First-principles data

| Crystal | Symmetry | System | Functional | Result | expt. |
|---|---|---|---|---|---|
| TiO2 | Fd-3m | - | r2SCAN | volume 24.2 Å³ per atom | TiO2 (P42/mnm): volume 10.41 Å³/atom (diffraction) |
| alpha-gallium germanium telluride | - | - | r2SCAN | electronic permittivity 10.51 | - |
| BiCl$_3$ (bismuth chloride) | Pnma | - | r2SCAN+D4 | magnetic moment 0.00 μB per atom | - |
| Mg$_3$N$_2$ (magnesium nitride) | P-3m1 | - | a calculation of effective masses (r2SCAN on HSE06's structure, without spin-orbit coupling) | hole mass in the lightest direction 0.30 mₑ; hole mass in the heaviest direction 4.41 mₑ; holes' distance to the next band at their edge 0.33 eV; electrons' least distance to the next band, among the states near their edge 3.29 eV; holes' least distance to the next band, among the states near their edge 0.24 eV | - |
| Ca$_2$CuIn$_2$As$_3$ | P-6m2 | temperature: 300 | Boltzmann equation in PET-MAD, on a structure that the potential relaxed and DFT didn't | mean lattice thermal conductivity at 300 K by the Boltzmann equation in a learned potential 3.12 W/(m K); lattice thermal conductivity in its best direction at 300 K by the Boltzmann equation in a learned potential 3.67 W/(m K); lattice thermal conductivity in its worst direction at 300 K by the Boltzmann equation in a learned potential 2.04 W/(m K); ratio of the best direction's lattice thermal conductivity to the worst's at 300 K by the Boltzmann equation in a learned potential 1.80; mean lattice thermal conductivity with one isotope of each element at 300 K by the Boltzmann equation in a learned potential 3.14 W/(m K); mean width of the phonons, as a share of their frequency, at 300 K by the Boltzmann equation in a learned potential 1.4 % | - |
| Li$_2$MgSiS$_4$ | Pnma | - | time-dependent r2SCAN | main peak of electron energy loss by TDDFT 18.3 eV | - |
| Li$_4$(OH)$_2$Se | C2/m | - | r2SCAN+D4 | density 1.95 g/cm³; energy above competing phases 82 meV/atom | - |
| ThP2Se6 | P42/m | - | r2SCAN+rVV10 | volume 29.0 Å³ per atom | - |